DFT results

When TiTaSiGe (space group Cm) is calculated with revPBE, the V/N is 16 Å³/atom.
When a two-dimensional structure of GeSb2Se4 (+2.4% in-plane biaxial strain) is calculated with r2SCAN meta-GGA (remark: doubtful), the workfunction is 6.0 eV.
We ran DFT (PBE) on a two-dimensional structure of WTaSe4 (uniaxial ε = +1.2% along the shortest lattice translation) and found that its lattice constant a is 3.444 Å, its b-axis lattice constant is 5.881 Å, its mean NN distance is 2.567 Å, its thickness between the outermost atoms is 3.382 Å, its shortest Ta–neighbor distance in the first coordination shell is 2.593 Å and its maximum first-shell bond length around tantalum is 2.610 Å.
In experiments on unstrained SnAu5 (R32), the volume is 17.88 Å³/atom (diffraction). We ran DFT-LDA on ζ′-SnAu5 (biaxial ε_∥ = -0.8%, (10-10) plane) and found that its V/N is 17 Å³/atom.
We ran GFN1-xTB (tight binding) on ordered W0.75Mo0.25S2 (space group Imm2, no. 44) (-3% uniaxial deformation along [100], cell otherwise fixed) (remark: doubtful) and found that its CBM effective mass is 0.99 mₑ.
When Ga3AsSb2 (space group P3m1) (+1% biaxial strain in the (0001) plane) is calculated with DFT-LDA (remark: doubtful), the density of states within about 0.2 eV of the Fermi energy is 0.035 states/eV per atom.
We ran DFT (PBEsol) on SnCs4S4 (space group P-43m, no. 215) (biaxial ε_∥ = +3.6%, (001) plane) and found that its density is 3.699 g/cm³, its mean NN distance is 2.888 Å, its shortest Cs–neighbor distance in the first coordination shell is 3.475 Å, its maximum first-shell bond length around cesium is 3.825 Å and its out-of-plane strain ε_⊥ for the (001) orientation is -1.957 %.
When Ba2TiTaO6 (space group P4/mmm) (-2% biaxial strain in the (110) plane) is calculated with DFT (PBEsol), the density of states within about 0.2 eV of the Fermi energy is 0.211 states/eV per atom and the average in-plane stress (tensile positive) is -8.306 GPa.
Measurements on unstrained WO3 (P21/c) find a smallest direct gap of 3.5 eV (direct optical gap, photoelectrochemical). When WO3 (space group Cmcm) (-3% uniaxial strain along [100], other dimensions held) is calculated with HSE06@PBE, the calculated lowest direct bandgap is 3.020 eV.
We ran PET-OMAD-S (machine-learned potential) on GePb5C5Sn (space group Cm, no. 8) (biaxial ε_∥ = +2%, (001) plane) and found that its energy relative to the unstrained structure is 8.229 meV per atom and its average in-plane stress (tensile positive) is 3.265 GPa.
We ran PET-OMAD-S (machine-learned potential) on Sn2Cu3Ag3 (space group Pmm2, no. 25) and found that its V/N is 16 Å³/atom.
We ran DFT (PBEsol) on A15 Mo3Si (space group Pm-3n) (remark: doubtful) and found that its density of states within about 0.2 eV of the Fermi energy is 0.500 states/eV per atom.
Experiment gives unstrained PbCsBr3 (Pnma) a hole mass of 0.24 m_e (single crystal, angle-resolved photoelectron spectroscopy). When cubic PbCsBr3 (biaxial ε_∥ = +1.5%, (001) plane) is calculated with DFT-LDA, the direction-averaged hole mass m_h (harmonic mean) is 0.120 mₑ and the average in-plane stress (tensile positive) is 0.921 GPa.
When NbTa2AsO10 (space group Amm2, no. 38) is calculated with DFT (PBE), the V/N is 16 Å³/atom.
We ran DFT (PBE) on Ca2OsNaO6 (space group Fm-3m, no. 225) and found that its enthalpy of formation is -1.8 eV/atom.
In experiments on Ni (Fm-3m), the Debye temperature is 375 K (fcc). When Ni is calculated with DFT-LDA, the θ_D from elastic constants is 522.5 K.
When a two-dimensional structure of SnSSe is calculated with optB88-vdW (remark: doubtful), the E_vac − E_VBM is 6.9 eV.
We ran DFT (PBEsol) on V4SrCs2O12 (space group P4/mmm, no. 123) (-1.5% uniaxial deformation along [001]) and found that its direction-averaged hole mass m_h (harmonic mean) is 2.512 mₑ, its energy relative to the unstrained structure is 0.947 meV per atom and its stress along the uniaxial loading direction (positive for tension) is -0.950 GPa.
When ordered Hg0.5Zn0.5S0.5Se0.5 (space group R3m, no. 160) (-3.6% uniaxial deformation along [0001], cell otherwise fixed) is calculated with Stillinger-Weber (force field) (remark: without LO-TO splitting), the top zone-centre optical mode is 438 1/cm.
We ran DFT (PBE) on In2CO (space group R3m, no. 160) and found that its V/N is 17 Å³/atom.
We ran DFT (PBEsol) on SnZnO3 (space group Pnma, no. 62) (remark: doubtful: it includes the strain energy of another functional's geometry) and found that its energy relative to the R3c phase is 39.58 meV per atom.
We ran RPBE on GaB5N3As3 (space group P-6m2, no. 187) and found that its CBM effective mass is 0.48 mₑ.
When CrAgSeTe (space group R3m, no. 160) (biaxial ε_∥ = -1.5%, (0001) plane) is calculated with DFT-LDA, the total magnetic moment per atom is 0.7 μB/atom.
Measurements on unstrained BN (phase not stated) find a band gap of 6.0 eV (indirect). When BN (space group Fmm2, no. 42) (-1% uniaxial deformation along [001]) is calculated with LDA (VWN), the calculated E_gap is 3.3 eV.
In experiments on K2As2SnS6 (P-3), the band gap is 1.89 eV (powder, diffuse reflectance). When K2As2SnS6 (space group P-3, no. 147) is calculated with HSE06@PBE, the calculated E_gap is 2.0 eV.
When ZnMg5O6 (space group C2/m, no. 12) (biaxial ε_∥ = -2%, (001) plane) is calculated with rigid-ion Morse (force field), the energy relative to the unstrained structure is 8.564 meV per atom and the average in-plane stress (tensile positive) is -7.477 GPa.
We ran r2SCAN meta-GGA on L10 MnPt (remark: not the ground state) and found that its incompressibility is 184 GPa.
When ordered HfSe1.5Te0.5 (space group P-3m1, no. 164) is calculated with PBE+D3(BJ), the enthalpy of formation is -1.2 eV/atom.
We ran rev-vdW-DF2 on ordered W0.75Mo0.25Se2 (space group Pmm2, no. 25) (+1.6% uniaxial deformation along [100], cell otherwise fixed) (remark: doubtful) and found that its CBM effective mass is 0.76 mₑ.
When cubic SrZrO3 (space group Pm-3m) (at 6 GPa) is calculated with DFT (PBE), the calculated E_gap is 3.5 eV.
When Cd2GeSiO6 (space group R3) is calculated with DFT (PBE), the density is 6.183 g/cm³, the mean NN distance is 1.914 Å, the lattice constant a is 5.072 Å, the cell parameter along the c axis is 15.24 Å and the average Cd-site bond length (3 nearest neighbors) is 2.214 Å.
We ran MACE-MPA-0 (machine-learned potential) on AuRhRb4C4 (space group P-3m1, no. 164) and found that its V/N is 27 Å³/atom.